| Crystal | Space group | Case | Functional | Remark | Result | lab value |
|---|---|---|---|---|---|---|
| La2PtCu | No. 38 | - | MS1 | - | electronic DOS in a window of about ±0.2 eV centered on the Fermi energy 0.891 states/eV per atom; avg. Fermi velocity vF 3.905 10⁵ m/s | - |
| MgGeN2 | No. 122 | - | PBEsol | - | hole eff. mass (directional harmonic avg.) 0.535 mₑ; Voigt–Reuss–Hill shear modulus 78.79 GPa; isotropic Young's modulus in the Voigt–Reuss–Hill (VRH) scheme 202.2 GPa; elastic stiffness c11 244.0 GPa; elastic stiffness c12 100.2 GPa | - |
| InGa3P2Sb2 | P-4m2 | - | PBEsol | - | formation energy per atom -0.17 eV/atom | - |
| LaRuAs2 | R-3m | - | LDA | - | electronic DOS in a window of about ±0.2 eV centered on the Fermi energy 0.580 states/eV per atom; avg. Fermi velocity vF 4.116 10⁵ m/s | - |
| KNaPH | No. 156 | - | vdW-DF2 | - | bulk modulus K 17 GPa | - |
| hcp In | P63/mmc | - | rev-vdW-DF2 | - | theoretical Eg 0.00 eV | In (phase not stated): band gap = 0 eV (a metal, no gap) |
| alpha-BeSO4 | - | - | PET-MAD-S 1.6 (machine-learned potential) | - | volume per atom 11.6 A^3/atom | volume = 11.59 Å³/atom (diffraction) |
| Mg3Pd6AgAu2 | No. 12 | - | r²SCAN | - | formation energy per atom -0.51 eV/atom | - |
| Ni2InAuSn2 | P-4m2 | on the lattice of Cu2InAuSn2 | SevenNet-l3i5 (machine-learned potential) | - | min. optical phonon freq. at Γ (imag. as negative) 40.18 cm⁻¹ | - |
| MoNi | No. 51 | - | WC | - | electronic DOS in a window of about ±0.2 eV centered on the Fermi energy 0.908 states/eV per atom; avg. Fermi velocity vF 3.194 10⁵ m/s | - |
| RbBaAs | No. 129 | - | PBEsol | doubtful: two programs disagree under PBEsol | hole eff. mass (directional harmonic avg.) 1.334 mₑ | - |
| LaPdCuZn | R3m | -2.4% biaxial strain in the (11-20) plane | r²SCAN | - | min. optical phonon freq. at Γ (imag. as negative) 81.13 cm⁻¹ | - |